DFT results

PdMg in Pm-3m, #221, in the MgAu lattice; LDA (VWN); polarization-averaged intraband plasma energy: 7.408 eV; orientation-averaged ρλ product: 8.548 10⁻¹⁶ Ω m²
hexagonal close-packed Li; DFT-PBE; polarization-averaged intraband plasma energy: 6.477 eV; ħω_p,ab: 6.343 eV; c-axis Drude plasma frequency: 6.737 eV; orientation-averaged ρλ product: 9.774 10⁻¹⁶ Ω m²; ρ0λ within the basal plane: 10.05 10⁻¹⁶ Ω m²; (ρλ)_c: 9.268 10⁻¹⁶ Ω m² [observed: Li (Im-3m): plasma energy = 6.4 eV (Drude fit to optical data), plasma energy = 6.4 eV (by fitting optical data)]
Pb3La in Pm-3m, #221, in the LaIn3 lattice; DFT-PBE; polarization-averaged intraband plasma energy: 6.728 eV; orientation-averaged ρλ product: 10.33 10⁻¹⁶ Ω m²
Cu3Au-type ZnPt3; DFT-PBE; polarization-averaged intraband plasma energy: 6.291 eV; orientation-averaged ρλ product: 6.799 10⁻¹⁶ Ω m²; Hill-averaged Poisson ratio: 0.353; longitudinal wave velocity of the polycrystalline aggregate: 4.139 km/s; polycrystalline shear wave velocity: 1.971 km/s; Debye characteristic temperature from elastic data: 266.8 K
antiperovskite Sc3BIn; DFT-PBE; polarization-averaged intraband plasma energy: 2.568 eV; orientation-averaged ρλ product: 17.72 10⁻¹⁶ Ω m²; Hill-averaged Poisson ratio: 0.215; longitudinal wave velocity of the polycrystalline aggregate: 6.006 km/s; polycrystalline shear wave velocity: 3.619 km/s; Debye characteristic temperature from elastic data: 434.4 K
NiTe2 in P-3m1, on the lattice of PdTe2; rev-vdW-DF2 (remark: doubtful); polarization-averaged intraband plasma energy: 4.629 eV; ħω_p,ab: 4.792 eV
cubic ReO3 in Pm-3m, at 10 GPa; DFT-PBEsol; polarization-averaged intraband plasma energy: 5.901 eV; orientation-averaged ρλ product: 12.86 10⁻¹⁶ Ω m² [observed: ReO3 (Pm-3m): plasma energy = 5.5 eV (by Drude analysis of optical data, on a bulk sample)]
Ti3S2 in R32, #155; DFT-PBE; polarization-averaged intraband plasma energy: 1.501 eV; ħω_p,ab: 1.551 eV; c-axis Drude plasma frequency: 1.395 eV; orientation-averaged ρλ product: 42.89 10⁻¹⁶ Ω m²; ρ0λ within the basal plane: 41.39 10⁻¹⁶ Ω m²; (ρλ)_c: 46.23 10⁻¹⁶ Ω m²
Ca3GeP in Pm-3m; DFT-PBE; polarization-averaged intraband plasma energy: 2.289 eV; orientation-averaged ρλ product: 21.30 10⁻¹⁶ Ω m²; Hill-averaged Poisson ratio: 0.245; longitudinal wave velocity of the polycrystalline aggregate: 5.221 km/s; polycrystalline shear wave velocity: 3.034 km/s; Debye characteristic temperature from elastic data: 318.0 K
PtCu3 in Pm-3m, at 7.5 GPa; DFT-PBE; polarization-averaged intraband plasma energy: 6.626 eV; orientation-averaged ρλ product: 8.836 10⁻¹⁶ Ω m²
AlTa in P4/mmm, #123; DFT-PBEsol; polarization-averaged intraband plasma energy: 5.336 eV; ħω_p,ab: 4.692 eV; c-axis Drude plasma frequency: 6.434 eV; orientation-averaged ρλ product: 13.14 10⁻¹⁶ Ω m²; ρ0λ within the basal plane: 16.17 10⁻¹⁶ Ω m²; (ρλ)_c: 9.563 10⁻¹⁶ Ω m²
Al3N2P in P3m1, on the lattice of Ga3N2P; DFT-PBEsol (remark: doubtful); polarization-averaged intraband plasma energy: 2.111 eV; c-axis Drude plasma frequency: 1.762 eV; (ρλ)_c: 87.74 10⁻¹⁶ Ω m²
AlNbC2 in P3m1, #156; DFT-PBE (remark: doubtful); polarization-averaged intraband plasma energy: 2.304 eV; (ρλ)_c: 49.45 10⁻¹⁶ Ω m²
AuZn3 in Pm-3m; DFT-PBE; polarization-averaged intraband plasma energy: 9.149 eV; orientation-averaged ρλ product: 8.296 10⁻¹⁶ Ω m²; Hill-averaged Poisson ratio: 0.437; longitudinal wave velocity of the polycrystalline aggregate: 3.253 km/s; polycrystalline shear wave velocity: 1.091 km/s; Debye characteristic temperature from elastic data: 148.0 K
Ca in Im-3m, #229; DFT-PBE (remark: doubtful); polarization-averaged intraband plasma energy: 3.122 eV
hcp Zn in P63/mmc; RPBE; polarization-averaged intraband plasma energy: 9.027 eV; ħω_p,ab: 8.663 eV; c-axis Drude plasma frequency: 9.715 eV; orientation-averaged ρλ product: 9.337 10⁻¹⁶ Ω m²; ρ0λ within the basal plane: 9.688 10⁻¹⁶ Ω m²; (ρλ)_c: 8.705 10⁻¹⁶ Ω m² [observed: plasma energy = 10.01 eV, plasma energy = 10 eV]
Sn2Ag in R-3m, #166; DFT-PBE; polarization-averaged intraband plasma energy: 8.894 eV; ħω_p,ab: 9.099 eV; c-axis Drude plasma frequency: 8.471 eV; orientation-averaged ρλ product: 7.724 10⁻¹⁶ Ω m²; ρ0λ within the basal plane: 7.371 10⁻¹⁶ Ω m²; (ρλ)_c: 8.543 10⁻¹⁶ Ω m²
CoPt in Pmma; DFT-PBEsol; polarization-averaged intraband plasma energy: 6.250 eV; orientation-averaged ρλ product: 6.389 10⁻¹⁶ Ω m²; Hill-averaged Poisson ratio: 0.337; longitudinal wave velocity of the polycrystalline aggregate: 4.790 km/s; polycrystalline shear wave velocity: 2.378 km/s; Debye characteristic temperature from elastic data: 338.6 K
Nb2C in P-3m1, #164, at a pressure of 6 GPa; DFT-PBE (remark: doubtful); polarization-averaged intraband plasma energy: 3.116 eV; c-axis Drude plasma frequency: 3.196 eV
Ga2Ti in P6/mmm, #191; DFT-PBE (remark: doubtful); polarization-averaged intraband plasma energy: 4.026 eV
Cu2AgNi in P4/mmm, #123; DFT-PBE; polarization-averaged intraband plasma energy: 5.697 eV; ħω_p,ab: 5.577 eV; c-axis Drude plasma frequency: 5.929 eV; orientation-averaged ρλ product: 9.302 10⁻¹⁶ Ω m²; ρ0λ within the basal plane: 9.660 10⁻¹⁶ Ω m²; (ρλ)_c: 8.659 10⁻¹⁶ Ω m²